First-principles data

According to PBEsol, a sheet of palladous bromide (on the lattice of NiBr2) has a workfunction of 5.2 eV.
At the PBEsol level, H3Cu2O3Cl [R-3m] (+1.6% biaxial strain in the (10-10) plane) shows a cell volume per atom of 10 Å³ per atom. In experiments on unstrained H3Cu2O3Cl (R-3m), the volume is 10.50 Å³/atom (diffraction).
According to MACE-MPA-0 (machine-learned potential), KMo$_2$S$_6$ [Fd$\bar{3}$m] (remark: without LO-TO splitting) has a highest optical phonon frequency at Γ of 346 cm^-1.
At the r2SCAN+rVV10 level, W$_4$Se$_5$Te$_3$ [Cm] (remark: doubtful: it includes the strain energy of another functional's geometry) shows an enthalpy of formation of -0.4 eV atom⁻¹.